formula	symmetry	case	theory	remark	electron affinity [eV]	experimental value
ordered GaSb0.25As0.75	P-43m, no. 215	(100) facet, terminated by half a layer of SbAs over 2 Ga, from the bulk band edges	r²SCAN+rVV10	-	4.54	-
Ag2Al2Te3S	C2	(110) surface, ending in Ag over Te, from the bulk band edges	r²SCAN+rVV10	-	3.70	-
monoclinic cesium trichlorostannate	P21/c, no. 14	(010) facet, terminated by SnCl over Cl, Cl and 2 Cs, from the bulk band edges	r²SCAN+rVV10	-	3.08	CsSnCl3 (Pm-3m): electron affinity = 3.47 eV (film, IPES aligned with DFT DOS)
thulium(III) nitrate (Tm(NO3)3)	P21/c, no. 14	(100) facet, terminated by O over O and N, from the bulk band edges	r²SCAN+rVV10	4f levels left out	4.73	-
Ag2 Nb4 O11	R-3c, no. 167	(10-14) facet, terminated by O over Ag, from the bulk band edges	HSE06 hybrid DFT	-	3.82	-
Cs2 P1 Se5	P-1, no. 2	(100) facet, terminated by Se over Cs, from the bulk band edges	r²SCAN+rVV10	-	3.21	-
La4 O12 Ti3	R-3, no. 148	(0001) facet, terminated by La over 3 O, from the bulk band edges	r2SCAN meta-GGA	-	2.04	-
selenium(IV) oxide (SeO2)	P212121, no. 19	(001) facet, terminated by O over Se, from the bulk band edges	r²SCAN+rVV10	-	4.44	-
O5 V1 Y2	C2/c, no. 15	(20-1) facet, terminated by O over O, from the bulk band edges	r²SCAN+U	-	2.77	-
As1 Mn1 O8 Y2	I-4m2, no. 119	(110) facet, terminated by 2 O over YMn, from the bulk band edges	HSE06 hybrid DFT	-	4.81	-
CaMg3(CO3)4	R32	(11-23) surface, ending in O (out of 3 O) over half a plane of Mg, C, 2 O, half a plane of O, O, half a plane of C, Mg, 3 O, half a plane of O and C, from the bulk band edges	r2SCAN meta-GGA	-	1.34	-
Ba3Sb2O6	P-1	(01-1) surface, ending in Ba over O, from the bulk band edges	r2SCAN meta-GGA	-	0.46	-
In2 O6 Sn1 Zn1	R3, no. 146	(11-20) facet, terminated by O over O and O, from the bulk band edges	r2SCAN meta-GGA	-	5.49	-
Al1 O6 Y3	R-3, no. 148	(11-20) facet, terminated by half a layer of O over O and 2 Y, from the bulk band edges	HSE06 hybrid DFT	-	-0.15	-
CuBe2GaS4	I-42m	(102) surface, ending in 2 S over CuBe2GaS2, from the bulk band edges	HSE06 hybrid DFT	-	2.86	-
MnNbO4	C2/m	(001) surface, ending in O over O and MnO, from the bulk band edges	r²SCAN+U	-	5.30	-